DFT results

1. monoclinic Cd₃Zn₃STe₅ (Cm), -0.5% biaxial strain in the (001) plane: GGA-PBEsol length of lattice vector a 22.52 Å, lattice parameter b 4.300 Å, lattice parameter c 7.198 Å, crystallographic density Dx 5.733 g/cm3, average nearest-neighbor distance 2.586 Å, shortest S nearest-neighbour distance 2.442 Å
2. orthorhombic ordered Hf₀.₂₅Ti₀.₇₅O₂ (C222): GGA-PBEsol atomic volume 12.0 Å³ per atom
3. cubic Ba₂ZnMoO₆ (Fm3̄m), at 16 GPa: PET-MAD-S 1.6+D3(BJ) (machine-learned potential) atomic volume 12.0 Å³ per atom
4. cubic LiNiGa₂ (Fm3̄m): vdW-DF2 (remark: without LO-TO splitting) highest phonon wavenumber at q = 0 (without LO–TO splitting) 309 cm⁻¹
5. Rb3MnO3 (P21/c): PBE+U net spin moment 0.00 Bohr magnetons per atom
6. rhombohedral ordered Si₂.₅Ge₀.₅C₂ (R3m): r2SCAN+rVV10 (remark: doubtful: it includes the strain energy of another functional's geometry) formation enthalpy -0.04 eV/atom
7. trigonal InGaPSb (P3m1), at 6 GPa: GGA-PBEsol lowest ω_opt(Γ) (< 0 if imaginary) 29.07 cm⁻¹
8. trigonal Sn₅Si (P3̄m1): PET-MAD-S 1.6 (machine-learned potential) atomic volume 32.7 Å³ per atom
9. monoclinic ordered InP₀.₅As₀.₅ (Cm), -2% uniaxial strain along [100]: GFN1-xTB (tight binding) atomic volume 27.1 Å³ per atom
10. monoclinic Nb₂TaCo₃ (Cm): WC (remark: doubtful: it includes the strain energy of another functional's geometry) formation enthalpy -0.02 eV/atom
11. trigonal ordered HgS₀.₆₂₅Se₀.₃₇₅ (P3m1), +1.6% uniaxial strain along [0001], other dimensions held: Stillinger-Weber (force field) strain energy per atom 1.974 meV atom⁻¹, uniaxial stress (tension positive) 1.509 GPa
12. altaite (PbTe), -1.2% uniaxial strain along [001]: CHGNet 0.3.0 (machine-learned potential) atomic volume 35.5 Å³ per atom; vs measured: unstrained PbTe (Fm-3m): volume = 33.73 Å³/atom (diffraction)
13. rhombohedral ordered AlP₀.₅Sb₀.₅ (R3m), +2% biaxial strain in the (0001) plane, other dimensions held: PET-OMat-S (machine-learned potential) strain energy per atom 8.687 meV atom⁻¹, average in-plane stress (σxx + σyy)/2 (tensile > 0) 2.674 GPa
14. hexagonal AgAl (P6̄m2): BLYP ab-plane ρ × λ 10.48 10⁻¹⁶ Ω m², c-axis resistivity–mean free path product 11.99 10⁻¹⁶ Ω m²
15. monoclinic LaY₃O₆ (Pm): GGA-PBE computed E_gap 4.00 eV
16. Sn₂GeZnO₄, isolated sheet: GGA-PBEsol computed E_gap 2.56 eV
17. monoclinic MnZnS₂ (Cm), +1% biaxial strain in the (001) plane, other dimensions held: GGA-PBEsol net spin moment 0.00 Bohr magnetons per atom
18. tetragonal CaZn₂Ga₂ (P4/nmm): PET-OMAD-S (machine-learned potential) formation enthalpy -0.37 eV/atom
19. rhombohedral ScAlO₃ (R3̄), R3 order with 57% unlike pairs: GGA-PBEsol total-energy difference E − E(ordered R3c) 13.57 meV atom⁻¹
20. NbMoN2 (Pmm2): MACE-MPA-0 (machine-learned potential) (remark: without LO-TO splitting) highest phonon wavenumber at q = 0 (without LO–TO splitting) 554 cm⁻¹
21. rhombohedral LaBiAl₂O₆ (R32): WC atomic volume 10.9 Å³ per atom
22. WVS2Se2 (P3m1), +2.4% biaxial strain in the (0001) plane: rev-vdW-DF2 density of states N(E) averaged over approximately EF ± 0.2 eV 0.341 states/eV per atom, spin polarization near the Fermi level -54.86 %, maximum site-projected spin moment 0.737 Bohr magnetons, strain energy per atom 14.62 meV atom⁻¹, average in-plane stress (σxx + σyy)/2 (tensile > 0) 5.048 GPa
23. tetragonal Fe₂CoNi (P4/mmm): MACE-MPA-0 (machine-learned potential) single-crystal elastic constant C44 95.51 GPa
24. tetragonal Cs₂CaH₂Cl₂ (P4/mmm): SevenNet-l3i5+D3(BJ) (machine-learned potential) formation enthalpy -1.36 eV/atom
25. 3C-GaP: GFN1-xTB (tight binding) atomic volume 22.5 Å³ per atom; vs measured: volume = 20.24 Å³/atom (diffraction)
26. zinc-blende HfN: RPBE density of states N(E) averaged over approximately EF ± 0.2 eV 0.323 states/eV per atom, mean magnitude of the group velocity on the Fermi surface 7.397 10⁵ m/s, isotropic shear modulus μ (Hill approximation) 83.83 GPa, Hill-averaged Young's modulus 219.3 GPa, E − E_rocksalt 223.3 meV atom⁻¹, polycrystalline Poisson's ratio ν (Hill average) 0.308; vs measured: HfN (Fm-3m): Young's modulus = 420 GPa (ceramic, 298 K, 5% porosity); HfN (cubic, Fm-3m): shear modulus = 202 GPa, Poisson's ratio = 0.25
27. rhombohedral ordered Sn₀.₁₂₅Si₀.₈₇₅C (R3m), +3% biaxial strain in the (0001) plane: GGA-PBE harmonic average of the effective mass of holes over crystal directions 0.640 m₀, strain energy per atom 30.07 meV atom⁻¹, average in-plane stress (σxx + σyy)/2 (tensile > 0) 13.60 GPa
28. tetragonal CaTe₃ (P4/mmm): GGA-PBE (remark: doubtful) density of states N(E) averaged over approximately EF ± 0.2 eV 0.279 states/eV per atom
29. CrFeB8 (P2/m), -1.5% uniaxial strain along [100]: GGA-PBEsol longest Cr–X distance (X = first-shell neighbor) 2.220 Å, average lateral strain 0.255 %
30. orthorhombic K₂CrVF₁₀ (Pmc2₁): r2SCAN meta-GGA net spin moment 0.21 Bohr magnetons per atom
31. AlB2-type ScB₂: DFT-LDA (remark: without LO-TO splitting) highest phonon wavenumber at q = 0 (without LO–TO splitting) 801 cm⁻¹
32. hexagonal CsI (P6₃/mmc), at 1 GPa: PBE+D3 single-crystal elastic constant C11 12.48 GPa, single-crystal elastic constant C12 11.98 GPa, single-crystal elastic constant C13 10.56 GPa, single-crystal elastic constant C33 21.36 GPa, single-crystal elastic constant C44 8.38 GPa